Calculated properties

formula  symmetry  lab value  method  remark  calculated E_gap [eV]
CaO6PdTe  P-31c  -  HSE06  -  3.60
BaO16Ti8  P-1  -  HSE06  -  1.25
O6TiWZn  P-31c  -  r²SCAN  -  3.04
Mo3O12Rb2Se  P6_3  -  r²SCAN  -  2.89
CuOsF7  Imma  -  r²SCAN  -  1.15
Ca6Cl2HN3  P-3m1  -  r²SCAN  -  2.62
lanthanum diselenide  P2_1/c  LaSe2 (P21/c): band gap = 1.06 eV (film, optical transmission)  GW (G0W0@r²SCAN)  -  0.84
ordered Cs0.25Rb0.75Br  Cmmm  -  HSE06  -  5.50
AgO6TaW  P-31c  -  HSE06  -  3.03
Zr4AuAs  P4/mcc  -  r²SCAN  -  0.00
Te5TiTlU  Pmma  -  r²SCAN+rVV10  -  0.00
GeSnSr  P6_3/mmc  -  r²SCAN  -  0.00
C2H2CdIN3S  Pbcn  -  HSE06  -  4.44
VSbSe3  Pnma  -  r²SCAN+rVV10  -  0.59
AtBaFeO6  P312  -  HSE06  -  2.01
Zn2TeSe  I-42d  ZnSe0.5Te0.5 (alloy, F-43m): band gap = 2.12 eV  HSE06  -  2.29
Pt4Tm3  R-3  -  r²SCAN  4f levels left out  0.00
Rb2MnIr3O12  R-3m  -  HSE06  -  0.30
Er5O12V2  P-1  -  r²SCAN+U  4f levels left out  1.10
Cu2MgSbS4  I-42m  -  r²SCAN  -  0.00
AsCaGa  Pnma  -  HSE06  -  0.00
NiPd2Sc4Zn  R-3m  -  r²SCAN  -  0.00
C3F2K2O9Pb3  P6_3/mmc  optical gap = 4.32 eV (powder, UV-vis diffuse reflectance)  HSE06  -  4.64
cesium hexachlorouranate(IV)  P-3m1  optical gap = 3.17 eV (single crystal, UV absorption at 200-400 nm)  HSE06  -  3.19